First-principles data

1. Mo2CrMn3 (space group R-3m): DFT-r2SCAN density of states N(E) averaged over approximately EF ± 0.2 eV 1.353 states/eV per atom, Voigt–Reuss–Hill shear modulus 95.53 GPa, polycrystalline Young's modulus (Hill) 258.7 GPa, stiffness matrix element C11 426.3 GPa, stiffness matrix element C12 236.0 GPa, stiffness matrix element C13 219.0 GPa
2. Hf2FeNi9 (space group P4/mmm): MACE-MPA-0 (machine-learned potential) heat of formation -0.4 eV atom⁻¹
3. Lu3 N5 O2 Ta2 (space group #139): SCAN (remark: doubtful: it includes the strain energy of another functional's geometry) heat of formation -1.9 eV atom⁻¹
4. Pd1 Si2 Zr2 (space group #71), +2% axial strain in the [010] direction: MS1 volume 17 Å³ per atom
5. CsPbCO3H (space group #187), at a pressure of 3 GPa: GLLB-SC directional harmonic mean hole mass ⟨1/mh*⟩⁻¹ 0.257 m_0
6. Cu1 Eu1 F1 S1 (space group #129), +2% axial strain in the [001] direction: DFT (LDA) maximum site-projected spin moment 6.739 Bohr magnetons
7. In2 Ir1 (space group #70), -0.75% axial strain in the [100] direction: DFT-r2SCAN a-axis lattice constant 5.319 Å, lattice constant b 9.925 Å, unit-cell edge length c 18.11 Å, crystallographic density Dx 11.72 g/cc, average nearest-neighbor distance ⟨dNN⟩ 2.730 Å, shortest In–X distance (X in the first shell) 2.704 Å
8. Al3 C2 Hf1 N2 (space group #12): PET-OMat-S (machine-learned potential) min. optical phonon freq. at Γ (imag. as negative) -127.0 1/cm
9. Ir1 La4 O7 (space group #12), -4.5% axial strain in the [010] direction: DFT-r2SCAN calculated bandgap energy 0.0 eV
10. cubic PbZrO3 (space group Pm-3m): r²SCAN+rVV10 (remark: doubtful) directional harmonic mean hole mass ⟨1/mh*⟩⁻¹ 1.566 m_0
11. In1 Y4 Zn3 (space group #166), +1% equibiaxial strain in (11-20): DFT-r2SCAN unit-cell edge length c 25.36 Å, crystallographic density Dx 5.760 g/cc, average nearest-neighbor distance ⟨dNN⟩ 3.070 Å, shortest Zn–X distance (X in the first shell) 3.054 Å, d_max from Zn to its first coordination shell 3.668 Å, strain perpendicular to the (11-20) plane -0.579 %
12. Sn2PbCdS4 (space group Cmmm): DFT-r2SCAN calculated bandgap energy 0.0 eV
13. USn (space group R-3m), +2.4% uniaxial strain along [0001], other dimensions held: WC density of states N(E) averaged over approximately EF ± 0.2 eV 2.193 states/eV per atom, spin polarization around the Fermi energy 54.99 %, maximum site-projected spin moment 1.770 Bohr magnetons
14. HfPdGa (space group P-62m): DFT-r2SCAN volume 17 Å³ per atom [measured: HfPdGa (P-62c): volume = 16.99 Å³/atom (293 K, diffraction)]
15. Ag1 Co7 (space group #225): MACE-MPA-0 (machine-learned potential) volume 12 Å³ per atom
16. As1 B4 P2 Sb1 (space group #156): DFT-HSE06 calculated bandgap energy 0.7 eV